Computed values

Task: estimate the RPBE//rev-vdW-DF2 result for the reaction SiCl2N(C(CH3)(NCH(CH3)2))(CH(CH3)2)* → iPr-amd* + SiCl2* on Si-terminated CoSi2(111) (iPr-amd: N,N'-diisopropylacetamidinate).
Answer: activation barrier relative to the adsorbed reactant 1.24 eV

Q: What does r²SCAN give for an H atom (of a hydroxyl; nearest O at 0.979 and 1.93 Å; its O has In at 2.10 Å (which has 5 O), Zn at 2.17 Å (5 O), In at 2.41 Å (4 O)) at interstitial H (charge -1; as a hydroxyl; nearest metals Zn at 2.3 Å, In at 2.5 Å, Ga at 2.6 Å, In at 2.8 Å and In at 3.4 Å) in amorphous 3:2:1 indium-gallium-zinc oxide (remark: such values missed their lab check, which had only other elements; a learned potential made the glass; it may ionize in a larger cell; metals trap two of the electrons, and in HSE06 such forms are almost never as stable as charge +1)?
A: The C_Q(²H) is 0.257 MHz and the η_Q is 0.01.

Task: estimate the HSE06 result for a vacancy of Pd in free-standing monolayer PdS2 (pentagonal) (remark: such values missed their lab check).
Answer: (-1/-2) charge transition level above the VBM 2.42 eV, (-1/-2) charge transition level below the CBM -0.24 eV and vacuum-referenced (-1/-2) charge transition level -3.78 eV

Task: estimate the PBEsol result for B27 TiSi.
Answer: lattice constant a 6.4564 Å, unit cell dimension b 3.6188 Å and unit-cell parameter c 4.9647 Å
In experiments on it, a = 6.55, b = 3.64, c = 4.99 Å (published cell of synthetic TiSi, on the paper's own axes).

Q: What does r²SCAN give for wurtzite Ga0.75Sc0.25N with Gd on 4.17% of the cation sites (stress-free, one quasi-random Ga34Sc12Gd2N48 cell) (remark: not checked against measurements)?
A: The static relative permittivity ε_r normal to c at constant strain is 10.79 and the ε_33^S (static) is 13.16.

Q: What does r2SCAN+rVV10 give for a freestanding Al2O3 thin film with (100) surfaces and 6 cation layers derived from the bulk θ structure (C2/m) (11.8 × 2.9 × 5.6 Å cell setting, +2% equibiaxial strain, adsorbate-free) (remark: not checked against measurements; the k-mesh can miss a band edge)?
A: The depth of the bulk conduction band minimum below the mean vacuum level of the two faces is 1.62 eV.

Task: estimate the B2GP-PLYP-D3(BJ)//ωB97X-D3(BJ) result for the gas-phase ion-pair formation e⁻ + Nb(NtBu)(OH)2 → Nb(OH)2⁻ + NtBu⁺ (rearranged) + e⁻ (remark: not checked against measurements; spin-contaminated).
Answer: thermochemical threshold E_th(0 K) 11.11 eV

Q: What does transition-state theory on r2SCAN+rVV10 give for 3-hexyne adsorbed on bare Co(0001) surface (0.84 nm² periodic slab model)?
A: The E_a(molecular desorption, 250 °C) in the Arrhenius rate law is 3.12 eV, the log10 A (s⁻¹), molecular desorption, 250 °C is 18.8, the lg(k_des/s⁻¹), molecular desorption, T = 150 °C is -18.4, the lg(k_des/s⁻¹), molecular desorption, T = 250 °C is -11.2, the lg(k_des/s⁻¹), molecular desorption, T = 350 °C is -6.4 and the lg(k_des/s⁻¹), molecular desorption, T = 450 °C is -3.0.

Task: estimate the PBEsol on HSE06 geometries result for the model's only Hf atom bonded to five O in the amorphous HfSiO4 in a stack of HfSiO4 film on the Si(001) substrate (remark: atoms' shifts narrowly missed their lab check; one small model of the interface; the frozen core made Hf's shifts 21% too large in test molecules).
Answer: Hf 4f binding energy shift in the initial-state approximation, relative to the average binding energy in the interior of the amorphous HfSiO4 -0.11 eV

Q: What does LAK on r2SCAN geometries give for Sn-doped Si (Fd-3m, 3.9×10²⁰ cm⁻³, 0.781 at.% substitutional Sn) (neutral dopants in a periodic supercell, undoped r2SCAN lattice parameters, without SOC) (remark: the same calculation in HSE06 missed its lab check)?
A: The calculated energy gap change due to doping, between the band edges of host character is -0.024 eV.

Q: What does r2SCAN ΔSCF on r2SCAN+rVV10 geometries give for a surface Ti atom (bonded to 5 N, and to N of the adsorbate; 0.1 Å below the adsorbate-free surface's top heavy atom) beside intact adsorbed NF3 on clean TiN(100) surface (surface coverage 0.86 nm⁻²) (remark: its lab check passed, but had no case like this; its calibration, in a metal, may not carry over; at best metastable, as a reacted form is lower)?
A: The Ti 2p3/2 core-level binding energy relative to E_F (calibrated against one experimental peak) is 454.71 eV.

Q: What does rev-vdW-DF2 give for SiHF2* dissociation to SiF2* + H* at the (110) surface of molybdenum (remark: not checked against measurements)?
A: The surface reaction energy ΔE, each adsorbate in its own cell is -0.11 eV.

Q: What does transition-state theory on r2SCAN+rVV10 give for the reaction [C5H12O2Si]H* + RuO4 → [C5H12O2Si]ORuO2(OH)* at a full inhibitor layer of trimethoxy(propyl)silane (bound by Si(nPr)(OMe)3 + H* → SiC5H13O2* + CH4O; 2.8 per nm²) on amorphous SiO2 with 4.1 OH/nm² (A = 1.45 nm², P = 10 Pa) (remark: not checked against measurements; an unconfirmed saddle; one patch of a glass that a learned potential made; the slab has a lower form; with estimated vibrations)?
A: The Arrhenius activation energy of the reaction from the adsorbed state at 250 °C is 0.72 eV, the lg(A/s⁻¹) for the forward reaction of the adsorbed reactant, T = 250 °C is 12.6, the log10 of the rate constant from the adsorbed state in s⁻¹ at 250 °C is 5.7, the log10 of the backward rate constant (s⁻¹) at 250 °C is -1.4 and the log10 of the forward rate per site in s⁻¹ at 250 °C, ignoring the reverse reaction is -2.9.

Task: estimate the PBEsol ΔSCF on HSE06 geometries result for a Si atom (bonded to 4 N at 1.65 to 1.77 Å; 3.1 Å from the defect's centre; 2.8 Å into the amorphous Si3N4 from the interface at the metal face (0001) of Al0.25Ga0.75N) at interstitial H (charge +1; 1.5 Å into the amorphous Si3N4 from the interface at the metal face (0001) of Al0.25Ga0.75N) in a stack of Si3N4 on the polar faces of Al0.25Ga0.75N (remark: atoms' shifts narrowly missed their lab check; one small model of the interface; the frozen core made Si's shifts 12% too large in test molecules).
Answer: XPS binding-energy shift of Si 2p from the same atom's defect-free value 0.34 eV, initial-state contribution to the Si 2p core-level shift relative to the same atom without the defect 0.34 eV and final-state term of ΔE_B(Si 2p) relative to the same atom in the defect-free model 0.00 eV

Q: What does transition-state theory on HSE06-D3(BJ)//r2SCAN+rVV10 give for the reaction O-H* + HfCp2Cl2 → O-Hf(C5H5)2Cl* + HCl (HfCp2Cl2 = dichlorobis(cyclopentadienyl)hafnium) at a full inhibitor layer of bis(dimethylamino)dimethylsilane (bound by SiMe2(NMe2)2 + H* → SiC4H12N* + C2H7N; 1.7 per nm²) on amorphous HfO2 with 6.7 OH/nm² (A = 1.19 nm², P = 10 Pa) (remark: not checked against measurements; from a constrained structure, not a true saddle; one patch of a glass that a learned potential made; with estimated vibrations)?
A: The log10(net TOF / s⁻¹) at 150 °C, without competing reactions is -10.5, the log10(net TOF / s⁻¹) at 250 °C, without competing reactions is -8.2 and the log10(net TOF / s⁻¹) at 350 °C, without competing reactions is -6.7.

Q: What does HSE06 (relaxed in HSE06) give for hydrogen interstitial defect in amorphous In-Ga-Zn oxide of metal composition In:Ga:Zn = 3:1:1 (model 7 (168 atoms/cell), Fermi level at E_C, reservoir ½H2) (remark: a learned potential made the glass; not checked against measurements)?
A: The formation energy at the most stable site in charge state +1 is -1.41 eV, the minimum formation energy across sites in the -1 charge state, excluding non-hydride configurations at -1 is 0.85 eV and the E_form at the most stable site (OH beside 2 trapped e⁻, q = -1) is 0.13 eV.

Q: What does HSE06 on r2SCAN geometries give for a Ga atom (bonded to 4 O; 3.25 Å from the defect) at interstitial H (charge -1; as H on metal; nearest metals In at 1.8 Å, Ga at 2.7 Å, Zn at 2.9 Å, Ga at 2.9 Å and In at 2.9 Å) in amorphous phase of InGaZnO4 (3 K/ps quench) (remark: such values missed their lab check; a learned potential made the glass; usually not the lowest form at this charge; includes a lasting rearrangement of the glass)?
A: The ⁷¹Ga quadrupolar coupling constant C_Q is 28.4 MHz.

Q: What does ωB97M-V//ωB97X-D3(BJ) give for the gas-phase dissociative ionization e⁻ + IrF(NH2) → IrF⁺ + NH2 + 2 e⁻ (remark: not checked against measurements; a ground state's spin is unsure)?
A: The thermochemical threshold E_th(0 K) is 12.96 eV.

Task: estimate the ωB97X-D3(BJ) result for gaseous [NbF5]2 (name: niobium pentafluoride dimer).
Answer: per-atom Nb Hirshfeld charge 1.08 e, lowest F Hirshfeld atomic charge -0.23 e and most positive fluorine Hirshfeld atomic charge -0.20 e

Task: estimate the RPBE//rev-vdW-DF2 result for the reaction Ir(CH2CHCHCH2)Cp(g) + 1/2 H2(g) → Ir(s) + CpH(g) + CH2CHCHCH2(g) (remark: this method missed its lab check, putting depositions too far uphill).
Answer: electronic energy of reaction -0.65 eV, ΔG at 200 °C with each gas at 1 bar -1.20 eV, ΔG at 300 °C with each gas at 1 bar -1.32 eV and ΔG at 400 °C with each gas at 1 bar -1.44 eV

Q: What does optB88-vdW//rev-vdW-DF2 give for the reaction Ni(PF3)4(g) + 2 SiH2I2(g) → NiSi2(s) + 4 PF3(g) + 4 HI(g) (remark: this method missed its lab check, putting depositions too far uphill)?
A: The electronic energy of reaction is 3.51 eV, the ΔG at 200 °C with each gas at 1 bar is -0.23 eV, the ΔG at 300 °C with each gas at 1 bar is -0.92 eV and the ΔG at 400 °C with each gas at 1 bar is -1.60 eV.

Q: What does RPBE//r2SCAN+rVV10 give for the reaction SiHCl3(g) → SiCl3* + H* (dissociative adsorption) at neighbouring atoms of two dimers in one row (bare Ge and bare Ge) on clean Si(001) 2×1 (2.36 nm² simulation cell) (remark: r2SCAN+rVV10 missed its lab check on barriers; a state with two lone dangling bonds may have a lower, spin-polarized form)?
A: The energy barrier measured from the adsorbed state is 0.43 eV, the apparent barrier referenced to separated reactants is 0.77 eV, the reverse reaction barrier is 1.32 eV and the effective energy barrier (largest climb from any state to any later state on the path) is 0.77 eV.

Q: What does r2SCAN-D4//ωB97X-D3(BJ) give for the gas-phase dissociative ionization e⁻ + HfMe(OMe) → Hf(OMe)⁺ + CH3 + 2 e⁻ (remark: not checked against measurements)?
A: The thermochemical threshold E_th(0 K) is 8.74 eV.

Task: estimate the r2SCAN on r2SCAN+rVV10 geometries result for a C atom (in C11H24N3Zr, which has no bond to the surface; bonded to 3 H and N; C-N 1.44 Å) of reacted ZrCp(NMe2)3 (turned into C11H24N3Zr (with H from the slab, with no bond to the surface)) on Ru(0001) with one fcc-bound H atom per top-layer Ru atom (surface coverage 0.99 nm⁻²) (remark: other products may be lower).
Answer: ground-state Bader charge of C 0.39 e

Q: What does PBE0-D3(BJ)/SMD//B3LYP-D4 give for the oxidative attack of peracetic acid on the Si–Ge bond of SiH2F–GeH3 (a cluster mimicking SiGe) in aqueous medium (multistep oxidation in 1 M etchant with 3 extra explicit solvent waters) (remark: this method missed its lab check; the change with temperature is unreliable; ωB97M-V's barriers for Ge and SiGe are far above those from measured etch rates)?
A: The log10(k_Eyring/s⁻¹) per bond at 80 °C with 1 mol/L etchant is 2.6.

Task: estimate the DD-PBE0 on HSE06 geometries result for a vacancy of N in β-Si3N4 (P63/m) (charge 0, spin 1/2, on the N site with 3 Si at a mean 1.73 Å, about Cs symmetry, nucleus: Si with 3 N at 1.73 to 1.74 Å, with the most spin) (remark: the isotropic part lacks core polarization).
Answer: ²⁹Si Fermi contact term -797 MHz and anisotropic ²⁹Si hyperfine constant b (A∥ = a + 2b) -49.7 MHz

Q: What does transition-state theory with Eckart tunneling on r2SCAN-D4//ωB97X-D3(BJ) give for the gas-phase reaction Mo(cyclo[CH2CHCHCHCHCHCH])(CO)2 + C6H5OH → MoH(cyclo[CH2CHCHCHCHCHCH])(OC6H5)(CO)2 (second reactant: a molecular model of a phenolic hydroxyl; surface modeled: an oxidised carbon mask, or a resist) (remark: not checked against measurements)?
A: The log₁₀[k_∞(100 °C)/(cm³ molec⁻¹ s⁻¹)] is -13.5, the log₁₀[k_∞(200 °C)/(cm³ molec⁻¹ s⁻¹)] is -14.0, the log₁₀[k_∞(300 °C)/(cm³ molec⁻¹ s⁻¹)] is -14.4 and the log₁₀[k_∞(400 °C)/(cm³ molec⁻¹ s⁻¹)] is -14.6.

Q: What does ωB97M-V/SMD//B3LYP-D4 give for the aqueous cleavage of the Si-O bond of Si(OH)2-O in the ring Si(OH)2O(SiH2O) (a cluster model of strained SiO2) by HF2⁻ (3 further explicit waters, etchant at 1 mol/L, associative path) (remark: this method missed its lab check)?
A: The ΔG‡(25 °C, largest rise from reactants or any earlier minimum) is 18.9 kJ mol⁻¹, the log10(k_Eyring/s⁻¹) per bond at 25 °C with 1 mol/L etchant is 9.5 and the log_10 of the per-bond second-order Eyring rate constant (M⁻¹ s⁻¹) at 25 °C in the dilute limit is 9.5.

Q: What does ωB97M-V//ωB97X-D3(BJ) give for the splitting of a free SnBrI2 molecule into neutral SnI2 and Br fragments (remark: not checked against measurements)?
A: The ΔE_diss(0 K) is 1.55 eV.

Task: estimate the PBE0-D3(BJ)//ωB97X-D3(BJ) result for e + Sn(OH)3 → OH + Sn(OH)2+ + 2e (dissociative ionization, gas phase) (remark: not checked against measurements).
Answer: thermochemical threshold E_th(0 K) 11.10 eV

Task: estimate the binary-encounter-Bethe (BEB) theory on Hartree-Fock orbitals with an ωB97M-V threshold result for gaseous BH2(NH3) (name: amminedihydridoboron) (remark: not checked against measurements).
Answer: total ionization cross section at an incident electron energy of 8 eV 0.604 Å², total ionization cross section at an incident electron energy of 10 eV 1.13 Å², total ionization cross section at an incident electron energy of 12 eV 1.55 Å², total ionization cross section at an incident electron energy of 15 eV 2.38 Å², total ionization cross section at an incident electron energy of 20 eV 3.55 Å² and total ionization cross section at an incident electron energy of 30 eV 5.35 Å²

Q: What does r2SCAN-D4//ωB97X-D3(BJ) give for the gas-phase dissociative electron attachment e⁻ + TaEtCl → TaEt + Cl⁻ (remark: not checked against measurements; a ground state's spin is unsure)?
A: The thermochemical threshold E_th(0 K) is 1.90 eV.